Q: What does DFT-HSE06 give for Bi₃Mg₂CaLi₃ (Imm2)?
A: The heat of formation is -0.61 eV/atom.

Task: estimate the DFT-r2SCAN result for vanadium pentoxide (P3̄m1).
Answer: ρ_calc 2.25 g/cm^3, ΔE vs. competing phases 59 meV atom⁻¹ and E_coh per atom 5.78 eV/atom
As measured, V2O5 (Pmmn) has a cohesive energy of 5.68 eV per atom (atomization enthalpy at 298 K, from measured heats, thermochemical cycle). As measured, V2O5 (orthorhombic, Pmmn) has a density of 3.36 g/cm³.

Q: What does DFT-PBEsol give for Fe₂BaSi₂O₈ (P3̄)?
A: The V/N is 15.4 A^3/atom.

Q: What does DFT-r2SCAN give for aluminum metaborate (C2)?
A: The V/N is 10.6 A^3/atom.

Task: estimate the r²SCAN+U result for CoBe₃O₄ (I4̄2m).
Answer: heat of formation -2.49 eV/atom

Task: estimate the r²SCAN+rVV10 result for CsTaSe5 (C2221) (no spin).
Answer: V/N 39.4 A^3/atom

Q: What does DFT-PBEsol give for AlFeBi₂O₆ (C2/m)?
A: The maximum magnetic moment on an individual atom is 3.39 μB, the magnetisation μ0M is 0.00 T and the ferromagnetic stabilization energy relative to the lowest competing magnetic order is -270 meV per magnetic atom.

Task: estimate the r²SCAN+U result for Fe₂MnO₂F₄ (Pnnm).
Answer: maximum magnetic moment on an individual atom 4.23 μB, magnetisation μ0M 0.00 T and ferromagnetic stabilization energy relative to the lowest competing magnetic order -164 meV per magnetic atom

Task: estimate the DFT-r2SCAN result for SnMgCa₂ (Fm3̄m).
Answer: ρ_calc 3.26 g/cm^3, ΔE vs. competing phases 106 meV atom⁻¹, E_coh per atom 2.76 eV/atom and total density of states (TDOS) at EF 0.36 per eV per atom

Task: estimate the DFT-HSE06 result for LiMnP (Pnma).
Answer: calculated E_gap 1.45 eV

Q: What does DFT-r2SCAN give for Hg₂LaKO₄ (C2/m)?
A: The V/N is 20.5 A^3/atom.

Q: What does DFT-PBE give for Ta2Ir7B (C2/m)?
A: The ρ_calc is 20.00 g/cm^3, the ΔE vs. competing phases is 43 meV atom⁻¹, the E_coh per atom is 7.94 eV/atom and the total density of states (TDOS) at EF is 0.35 per eV per atom.

Q: What does r²SCAN+rVV10 give for Sc₂HgS₄ (Fd3̄m)?
A: The calculated E_gap is 0.51 eV.

Task: estimate the r²SCAN+rVV10 result for FeRbBr₄ (I4₁/a).
Answer: V/N 34.9 A^3/atom

Task: estimate the r²SCAN+rVV10 result for CoTa₈Te (Cmcm).
Answer: calculated E_gap 0.00 eV

Q: What does r²SCAN+U give for Mn₅F₆ (P3̄1m)?
A: The maximum magnetic moment on an individual atom is 4.82 μB, the magnetisation μ0M is 0.23 T and the ferromagnetic stabilization energy relative to the lowest competing magnetic order is -87 meV per magnetic atom.

Task: estimate the DFT-PBEsol result for Ru₂Ca (P6₃/mmc).
Answer: heat of formation 0.12 eV/atom

Task: estimate the r²SCAN+U+rVV10 result for ZnMnBr4 (R-3m).
Answer: V/N 25.9 A^3/atom

Task: estimate the DFT-r2SCAN result for Gd6PtAg2 (P-62m).
Answer: ρ_calc 9.08 g/cm^3, E_coh per atom 4.36 eV/atom and total density of states (TDOS) at EF 0.96 per eV per atom

Q: What does r²SCAN+U give for vanadium sesquioxide (P1̄)?
A: The maximum magnetic moment on an individual atom is 1.44 μB, the magnetisation μ0M is 0.00 T and the ferromagnetic stabilization energy relative to the lowest competing magnetic order is -12 meV per magnetic atom.
Experiment gives V2O3 (C2/c) an ordered moment of 1.2 μB (for V, neutron diffraction).

Task: estimate the r²SCAN+rVV10 result for LiAs₂O₃Cl (Cm).
Answer: calculated direct band gap 4.45 eV

Task: estimate the DFT-r2SCAN result for IrPtF₈ (P2).
Answer: heat of formation -1.49 eV/atom

Task: estimate the DFT-r2SCAN result for Tl2CrTiCl6 (C2).
Answer: maximum magnetic moment on an individual atom 3.35 μB and magnetisation μ0M 0.00 T

Q: What does r²SCAN+rVV10 give for monoclinic lithium metaborate?
A: The bulk modulus K is 68 GPa.